Calculations on Y2InGa (space group Amm2, #38) with GGA-PBEsol (remark: doubtful) yield an avg. Fermi velocity v_F of 2.920 10⁵ m/s.
With HSE, we obtain for PtFe2Ni (space group R-3m) a magnetic moment per atom of 1.96 μ_B/atom.
Calculations on zinc blende magnesium selenide with DD-r²SCANH yield a calculated bandgap of 4.47 eV. As measured, it has a band gap of 4.05 eV (zinc blende, 300 K).
With PET-OMAD-S (machine-learned potential), we obtain for Cd7S2Se3Te2 (space group R3m) a minimum optical phonon frequency ω_min at the Γ point (imaginary modes negative) of 16.08 cm-1.
Calculations on Bi6O8S (space group R-3) with r²SCAN yield a bulk modulus of 18 GPa.
Calculations on hcp Cd (space group P63/mmc) with PET-OMAD-S (machine-learned potential) yield a volume per atom of 21.0 Å³ per atom. Experimentally, it has a volume of 21.59 Å³/atom (diffraction).
With GGA-PBEsol, we obtain for HgSb2Se2Cl2 (space group C2/m, #12) a calculated bandgap of 0.64 eV.
With r²SCAN+SOC, we obtain for HfTiTaN3 (space group I4mm, #107) a volume per atom of 10.7 Å³ per atom.
Calculations on MgCd4Te5 (space group I-4m2, #119) (-3% (001) biaxial strain, out-of-plane dimension fixed) with SCAN yield a calculated lowest direct bandgap of 1.398 eV.
Calculations on BeZn2S2Se (space group P3m1) with PET-MAD-S 1.6 (machine-learned potential) yield a minimum optical phonon frequency ω_min at the Γ point (imaginary modes negative) of 61.38 cm-1.
Calculations on ZnLaRu2Ge2 (space group P4mm, #99) with HSE yield a volume per atom of 19.2 Å³ per atom.
Calculations on Al5P2As3 (space group Imm2, #44) with GGA-PBEsol yield a longitudinal acoustic velocity (polycrystalline average) of 6.462 km s⁻¹, a transverse elastic wave velocity in the polycrystal of 3.619 km s⁻¹ and an elastic-constant Debye temperature T_D of 429.0 K.